{"formula": "OsBe2", "sg": "Fd-3m", "xc": "PBEsol with the coupling to phonons", "Sommerfeld coefficient γ [mJ/(mol K²)]": 5.19}
{"formula": "Pb2SiSe4", "sg": "P2/c", "xc": "r²SCAN", "net magnetic moment [μB/atom]": 0.00}
{"formula": "Cs2PdCl4F", "sg": "I4/mmm", "xc": "r²SCAN", "net magnetic moment [μB/atom]": 0.00}
{"formula": "AgCd2InSe4", "sg": "Pmn21", "xc": "r²SCAN+rVV10", "mean electron effective mass [m_e]": 0.09}
{"formula": "ZnGa2GeN4", "sg": "I-42m", "xc": "r²SCAN", "mean electron effective mass [m_e]": 0.19}
{"formula": "KAgAl2Cl8", "sg": "I-4", "xc": "HSE", "theoretical band gap [eV]": 5.19}
{"formula": "tetragonal AgO", "xc": "r²SCAN", "volume [Å³/atom]": 13.4, "measured": "volume = 13.31 Å³/atom (diffraction)"}
{"formula": "LiScS2", "sg": "R-3m", "xc": "HSE", "theoretical band gap [eV]": 2.48}